With PET-OMAD-S (machine-learned potential), we obtain for Pb1 Se2 Ta1 (No. 187) a volume of 23.7 Å³ per atom. When it is measured, the volume is 23.96 Å³/atom (diffraction).

With PBEsol, we obtain for In1 N2 Y1 (No. 123) an energy of formation of -0.80 eV per atom.

With PET-OMAD-S+D3(BJ) (machine-learned potential), we obtain for As1 K3 (No. 194) an energy of formation of -0.37 eV per atom. Experiment gives it a formation enthalpy of -186.2 kJ/mol (298 K).

Calculations on LiGaO2 (Pna21) with PBEsol yield a lattice constant a of 5.401 Å, a lattice constant b of 6.370 Å, a lattice constant c of 5.016 Å, a density of 4.182 g/cm³ and a mean distance to the nearest neighbour of 1.879 Å. Experiment gives it a = 5.406, c = 5.013 Å (on the paper's own axes) and a density of 4.19 g/cm³ (orthorhombic, class 2mm).

With PBEsol, we obtain for CdHg2Zn3S6 (Cm) a mean electron mass of 0.10 electron masses.

Calculations on high cristobalite (SiO₂) (1.5 GPa) with Tersoff (force field) yield a volume of 18.0 Å³ per atom. In the lab, SiO2 (Fd-3m) at ambient pressure shows a volume of 15.04 Å³/atom (diffraction).

With WC, we obtain for Al8 Co1 Y2 (No. 123) (5 GPa) a computed band gap of 0.00 eV.

Calculations on N1 Sc1 (No. 194) with PBE yield a mean electron mass of 0.34 electron masses.

Calculations on L10 NiFe (P4/mmm) (-2% biaxial strain in the (001) plane) with PBEsol (remark: without LO-TO splitting) yield a top optical phonon of 302 cm⁻¹.

With PET-OMat-S+D3(BJ) (machine-learned potential), we obtain for Al6 As6 Ga1 Sb1 (No. 160) (-1.5% biaxial strain in (0001), no Poisson relaxation) an energy relative to the unstrained cell of 5.677 meV/atom and a mean in-plane stress, positive in tension of -2.646 GPa.

Calculations on orthorhombic GeTe with rev-vdW-DF2 yield an energy of formation of -0.10 eV per atom. Measurements on GeTe (R3m) find a formation enthalpy of -7.8 kcal/mol, or -0.169 eV/atom (298 K).

With HSE06, we obtain for Al1 As2 In1 (No. 115) (constrained to the InAlP₂ lattice) a computed band gap of 1.92 eV.

Calculations on Ca1 O8 W2 Zn1 (No. 3) with PBE yield a volume of 12.5 Å³ per atom.

With optB88-vdW, we obtain for In4Al2P5Sb (Cm) (remark: doubtful: it includes the strain energy of another functional's geometry) an energy of formation of -0.28 eV per atom.

With PBE, we obtain for Al2 Cs1 Ge2 La1 (No. 25) (+2.4% biaxial strain in (001), no Poisson relaxation) a mean distance to the nearest neighbour of 2.852 Å, a shortest distance from Al to its first shell of neighbours of 2.454 Å and a longest distance from Al to its first shell of neighbours of 2.780 Å.

Calculations on Co3 Li2 O8 V1 (No. 166) with PBE yield a computed smallest direct gap of 0.263 eV.

With GLLB-SC, we obtain for Ba4 In1 Nb1 O8 (No. 12) (12 GPa) a hole mass (harmonic mean over directions) of 1.568 m_e.

With MACE-MPA-0 (machine-learned potential), we obtain for Co1 Ni1 Ru1 Si6 (No. 156) (ε_biax = +1.5% in the (0001) plane) an energy relative to the unstrained cell of 3.662 meV/atom and a mean in-plane stress, positive in tension of 2.833 GPa.

Calculations on TbNi4Ga (P6/mmm) with PBE yield a lattice constant a of 8.595 Å and a lattice constant c of 4.012 Å.

With PBE, we obtain for I4 Li1 Na3 (No. 166) a density of 3.686 g/cm³, a mean distance to the nearest neighbour of 3.184 Å, a lattice constant a of 4.517 Å, a lattice constant c of 44.65 Å and a mean distance from the Li site to its 6 nearest neighbours of 3.094 Å.

With HSE06@PBE, we obtain for Ca3 O4 Zn1 (No. 221) a computed band gap of 2.43 eV.

Calculations on diamond-structure Pb (No. 227) with PBE yield an elastic constant C44 of 12.86 GPa, a Poisson's ratio (Hill average) of 0.345, a longitudinal speed of sound in a polycrystal of 2.184 km/s, a transverse speed of sound in a polycrystal of 1.061 km/s and an elastic Debye temperature of 100.9 K. In the lab, Pb (Fm-3m) shows a Poisson's ratio of 0.446 (polycrystal, 291 K, cast), a longitudinal speed of sound of 2160 m/s (rolled) and a transverse speed of sound of 0.86 km/s (298 K). In the lab, Pb (phase not stated) shows a Debye temperature of 105 K (from elastic constants, T to 0 K).

With PET-OMAD-S (machine-learned potential), we obtain for RuO2 (P42/mnm) (at 3 GPa) a volume of 10.2 Å³ per atom. In experiments on RuO2 (P42/mnm) at ambient pressure, the volume is 10.45 Å³/atom (diffraction).

With SevenNet-0+D3(BJ) (machine-learned potential), we obtain for Cu1 Nb1 O3 (No. 167) an energy of formation of -1.83 eV per atom.

Calculations on Ba1 O6 Pb1 Sn2 (No. 123) with r²SCAN yield a mean electron mass of 0.25 electron masses.

Calculations on Mg1 O4 Zn3 (No. 156) with PW91 (remark: doubtful: it includes the strain energy of another functional's geometry) yield an energy of formation of -1.84 eV per atom.

Calculations on BaSrTa2O6 (Amm2) with SevenNet-0 (machine-learned potential) yield a bulk modulus of 126 GPa.

Calculations on a two-dimensional crystal of Ni1 O2 (+3% equibiaxial in-plane strain) with PET-MAD-S 1.6 (machine-learned potential) (remark: without LO-TO splitting) yield a top optical phonon of 639 cm⁻¹.

With RPBE, we obtain for Ni2GeSi (Pmn21) (on the lattice of Pd2GeSi) a density of states within about 0.2 eV of the Fermi level of 0.454 states/eV per atom.

Calculations on RuCoPtSi6 (Imm2) (+1.5% biaxial strain in the (100) plane) with PET-MAD-S 1.6 (machine-learned potential) (remark: doubtful: it relaxed to a cell whose proportions differ from the given one's by over 8%) yield a volume of 14.5 Å³ per atom.

With PBEsol, we obtain for Mo2Co (Fm-3m) (at 6 GPa) a density of states within about 0.2 eV of the Fermi level of 1.219 states/eV per atom.

With PET-MAD-S 1.6 (machine-learned potential), we obtain for ZrSnSe4 (P-3m1) (remark: doubtful: it includes the strain energy of another functional's geometry) an energy of formation of -0.98 eV per atom.